r²SCAN run on Hg6(PF6)Te4F3 (I4/m) finished: volume per atom = 23.6 Å3/atom
r2SCAN+rVV10 run on Bi2InS4I (C2/m, monoclinic) finished: theoretical density = 6.18 g/cc, decomposition energy (negative if stable) = 13 meV/atom, crystal binding energy relative to isolated atoms = 3.25 eV/atom
r2SCAN+rVV10 with independent particles and HSE06's gap, at long wavelengths run on radium zirconium selenide (Ra2ZrSe4) (I4/mmm, tetragonal), gap: HSE06, wavelength: 589, thickness: 500 finished: static refractive index in the independent-particle approximation = 2.72, long-wavelength birefringence in the independent-particle approximation = 0.119
r²SCAN run on RbCd(NO2)3 (C2, monoclinic) finished: theoretical density = 3.04 g/cc, crystal binding energy relative to isolated atoms = 3.67 eV/atom
r2SCAN+rVV10 run on ordered LiBr1.5Cl0.5O2 (Cm, monoclinic) finished: volume per atom = 20.1 Å3/atom
HSE run on filled beta-cristobalite-type CsTaN2 finished: computed minimum direct energy gap = 3.15 eV; vs experiment: band gap 2.2 eV (powder, diffuse reflectance)
a calculation of masses (PBEsol's bands fitted to HSE06's, with spin-orbit coupling) run on cesium hafnium iodide (Cs2HfI6) (Fm-3m, cubic), carriers: both finished: minimum vertical separation between the two lowest conduction bands near the CBM (HSE06) = 0.00 eV, HSE06 mean hole effective mass mh* = 1.13 mₑ, HSE06 hole effective mass along the lightest direction = 1.13 mₑ, HSE06 hole effective mass along the heaviest direction = 1.13 mₑ, m*_DOS,h (HSE06) = 1.90 mₑ, assured DOS mass md* for holes from HSE06 = 1.90 mₑ
GGA-PBEsol run on strontium antimonide (SrSb3) (Pm-3m, cubic), wavelength: 532, thickness: 10 finished: CIELAB chroma C*ab = 5, α_sol (flat surface) = 20 %, luminous transmittance in daylight (10 nm film) = 25 %, width of the spectral range with hyperbolic behavior = 0.00 eV, reflectance difference between polarizations at 532 nm = 0 points
r²SCAN run on delafossite YCuO2 (R-3m, rhombohedral) finished: static relative permittivity = 10.3
r²SCAN run on manganese aluminum silicide (MnAlSi) (Fdd2, orthorhombic) finished: computed band-gap energy = 0.53 eV
GGA-PBEsol run on ordered BaCd0.5Zn0.5 (Fm-3m, cubic) finished: resistivity ρ at 300 K = 25.2 micro-ohm cm
r²SCAN run on sodium titanium osmium oxide (Na4Ti3OsO12) (Pc, monoclinic) finished: clamped-ion dielectric permittivity ε(∞) = 8.75, wavenumber of the softest optical phonon = 82 cm⁻¹, highest zone-centre phonon wavenumber with the longitudinal-optical (LO) correction = 887 cm⁻¹, maximum principal value of the titanium Born effective charge tensor = 8.16 e, maximum refractive index n over all polarization directions = 2.97
r²SCAN run on scheelite-type YVO4 (I41/a) finished: E_f = -3.27 eV/atom
r²SCAN run on potassium palladium selenide (K2Pd5Se6) (R-3m, rhombohedral) finished: net magnetization = 0.00 μB/atom
r²SCAN run on Na3NO4 (Cm, monoclinic) finished: volume per atom = 11.6 Å3/atom
r²SCAN run on Mg2Zn3Ge4P9 (C2, monoclinic) finished: E_f = -0.29 eV/atom